* HfZrV2Si2 in I4mm, on the lattice of HfZrNb2Si2: PBEsol (remark: without LO-TO splitting) top zone-centre optical mode 327 cm⁻¹
* SrInF6 in Fm-3m, on the lattice of CaInF6: PBEsol (remark: without LO-TO splitting) top zone-centre optical mode 575 cm⁻¹
* Mg2STe in #156, biaxially strained by +1.5% in the (0001) plane: PET-OMAD-S (machine-learned potential) (remark: without LO-TO splitting) top zone-centre optical mode 334 cm⁻¹
* BaPdSb in #187: PBEsol (remark: without LO-TO splitting) top zone-centre optical mode 188 cm⁻¹
* Li3TaSSe3 in #160: PBEsol (remark: without LO-TO splitting) top zone-centre optical mode 447 cm⁻¹
* SbNS2Cl6 in #71, under 0.5 GPa pressure: HSE06+D3 (remark: without LO-TO splitting) top zone-centre optical mode 1584 cm⁻¹
* MgGaTlSe2Te2 in #5, +3% [001]/[010] shear strain: r2SCAN (remark: without LO-TO splitting) top zone-centre optical mode 259 cm⁻¹
* Sn2Ge2S3Se in #8: r2SCAN (remark: doubtful: it relaxed to a cell whose proportions differ from the given one's by over 8%; without LO-TO splitting) top zone-centre optical mode 251 cm⁻¹
* Pb2CdI6 in P-31m: r2SCAN+D3(BJ) (remark: without LO-TO splitting) top zone-centre optical mode 120 cm⁻¹
* MgCdHgMnO4 in #8: PET-OMat-S (machine-learned potential) (remark: not the ground state; without LO-TO splitting) top zone-centre optical mode 488 cm⁻¹
* In2AlPSb2 in #8, under 1 GPa pressure: PET-OMat-S (machine-learned potential) (remark: without LO-TO splitting) top zone-centre optical mode 403 cm⁻¹
* Sc2AgAl in #63: PET-OMat-S (machine-learned potential) (remark: without LO-TO splitting) top zone-centre optical mode 306 cm⁻¹
* H4SnNCl3 in R3, at 1.5 GPa: rVV10 (remark: without LO-TO splitting) top zone-centre optical mode 3295 cm⁻¹
* shandite-type Ni3In2Se2, biaxially strained by -1.5% in the (11-20) plane: r2SCAN (remark: without LO-TO splitting) top zone-centre optical mode 342 cm⁻¹
* Sc2TiB6 in #191: PBEsol (remark: without LO-TO splitting) top zone-centre optical mode 865 cm⁻¹
* CdZn3S2Te2 in R3m: PBEsol (remark: without LO-TO splitting) top zone-centre optical mode 322 cm⁻¹
* epsilon-Ti2N: GFN1-xTB (tight binding) (remark: without LO-TO splitting) top zone-centre optical mode 359 cm⁻¹
* SiGe in #8: r2SCAN (remark: without LO-TO splitting) top zone-centre optical mode 484 cm⁻¹; vs experiment: Si0.5Ge0.5 (diamond-type random alloy, Fd-3m): highest zone-centre phonon 490 cm⁻¹ (film, 300 K, Raman scattering)
* Ga6BAs7 in #160: PET-MAD-S 1.6 (machine-learned potential) (remark: without LO-TO splitting) top zone-centre optical mode 621 cm⁻¹
* La2NiZn in Amm2: PBEsol (remark: without LO-TO splitting) top zone-centre optical mode 182 cm⁻¹
* rutile IrO2, -1% [100] uniaxial strain: r2SCAN (remark: without LO-TO splitting) top zone-centre optical mode 758 cm⁻¹; vs experiment: unstrained IrO2 (rutile, P42/mnm): highest zone-centre phonon 752 cm⁻¹ (A1g, highest of Raman-active modes only, Raman scattering)
* SrCa3S4 in #123, -0.75% [110] uniaxial strain: BEEF-vdW (remark: without LO-TO splitting) top zone-centre optical mode 280 cm⁻¹
* Li2AgAuSnS4 in I222: PET-OMAD-S+D3(BJ) (machine-learned potential) (remark: doubtful: it relaxed to a cell whose proportions differ from the given one's by over 8%; without LO-TO splitting) top zone-centre optical mode 442 cm⁻¹
* alpha-Pt2Si, +1.8% [110]/[001] shear strain: MACE-MPA-0 (machine-learned potential) (remark: without LO-TO splitting) top zone-centre optical mode 313 cm⁻¹
* NaRa2O6Br in #225, biaxially strained by -1% in the (001) plane: HSE06 (remark: without LO-TO splitting) top zone-centre optical mode 675 cm⁻¹
* NiAs-type NiTe in P63/mmc: PET-OMAD-S (machine-learned potential) (remark: without LO-TO splitting) top zone-centre optical mode 213 cm⁻¹
* ScLaZnIn in F-43m: PBEsol (remark: without LO-TO splitting) top zone-centre optical mode 161 cm⁻¹
* Hg4ZnS3Se2 in #160, fixed Cd4ZnS3Se2 cell: r2SCAN (remark: without LO-TO splitting) top zone-centre optical mode 319 cm⁻¹
* L12 Ni3Sn, -0.8% [001] uniaxial strain: PBEsol (remark: without LO-TO splitting) top zone-centre optical mode 266 cm⁻¹
* ScFeO3 in Amm2, on the lattice of TiFeO3: HSE06 (remark: without LO-TO splitting) top zone-centre optical mode 731 cm⁻¹
* KGeP in R3m: PET-OMat-S (machine-learned potential) (remark: without LO-TO splitting) top zone-centre optical mode 342 cm⁻¹
* Ag4TeS7 in #1, under biaxial strain of +3.6% in the (001) plane, other dimensions fixed: r2SCAN (remark: without LO-TO splitting) top zone-centre optical mode 433 cm⁻¹